monoclinic Li3V3S5Se [#8], biaxially strained by +0.75% in the (001) plane by DFT (PBEsol) => volume 14.9 Å³/atom
trigonal intermetallic SrAl2Ga2 [#164] by DFT (PBE) => energy of formation -0.17 eV/atom
BaSrF2Cl2 [Imma], -0.75% uniaxial strain along [001] by HSE06@PBE => theoretical band gap 7.12 eV
Ru [Fm-3m] by DFT (PBEsol) => volume 13.4 Å³/atom; vs observed: Ru (P63/mmc): volume = 13.57 Å³/atom (diffraction)